## La5RhAu2N (Cmc2_1)
DFT-r2SCAN results
electrons per atom (filled shells, Au 5d): 9.5
band centre from the Fermi level (filled shells, Au 5d): -4.88 eV
electrons per atom (filled shells, N 2p): 3.8
band centre from the Fermi level (filled shells, N 2p): -3.20 eV

## Sr2PtCuGa4 (Amm2)
DFT-r2SCAN results
interband ε2 (0.5 eV): 70
interband ε2 (0.75 eV): 44
interband ε2 (1 eV): 28
interband ε2 (1.25 eV): 23
interband ε2 (1.5 eV): 21
interband ε2 (2 eV): 12

## TlScSe4 (P4/nbm)
r²SCAN+rVV10 results
band centre from the valence band top (filled shells, Se 4p): -3.66 eV

## Co2Ir3Pt2 (Cmmm)
DFT-r2SCAN results
resistivity times mean free path along worst axis: 23.1 ×10⁻¹⁶ Ω m²

## Mg8NiIr2 (C2/m)
DFT-r2SCAN results
nearest neighbours (Mg–Ni): 2.57 Å
nearest neighbours (Mg–Ir): 2.68 Å
nearest neighbours (Mg–Mg): 2.81 Å

## C24H26N4S2 (P-1)
r²SCAN+rVV10 results
electrons per atom (filled shells, S 3p): 3.8
band centre from the valence band top (filled shells, S 3p): -3.77 eV

## LiCr2TaO6 (R3)
r²SCAN+U results
volume: 10 Å³/atom

## BaCe2MnS5 (I4/mcm)
r²SCAN shifted to the HSE06 gap results
refractive index at long wavelengths: 2.42
electronic permittivity: 5.86
refractive index at 589 nm: 2.59
birefringence at long wavelengths: 0.032
birefringence at 589 nm: 0.124
onset of direct absorption at 1 per μm: 2.28 eV

## CaNiIrP2 (I-4m2)
DFT-r2SCAN results
field gradient Vzz (Ca): -0.94 ×10²¹ V/m²
field gradient's asymmetry (Ca): 0.00
quadrupole coupling size (Ca): 0.928 MHz
highest NQR line (Ca): 0.199 MHz
field gradient Vzz (Ni): 3.20 ×10²¹ V/m²
field gradient's asymmetry (Ni): 0.00

## BiMgO3 (R3)
DFT-r2SCAN results
hole mass (in the ab plane): 4.6 m_e
hole mass (along c): 1.8 m_e

## K3LuSi2O7 (P6_3/mmc)
DFT-r2SCAN results
volume: 15 Å³/atom
lab value: volume 15.09 Å³/atom (diffraction)

## FrCdAuS2 (Cmme)
r²SCAN+rVV10 results
energy above hull: 0.0 meV/atom
density: 7.00 g/cm³
formation energy with spin-orbit coupling: -0.850 eV/atom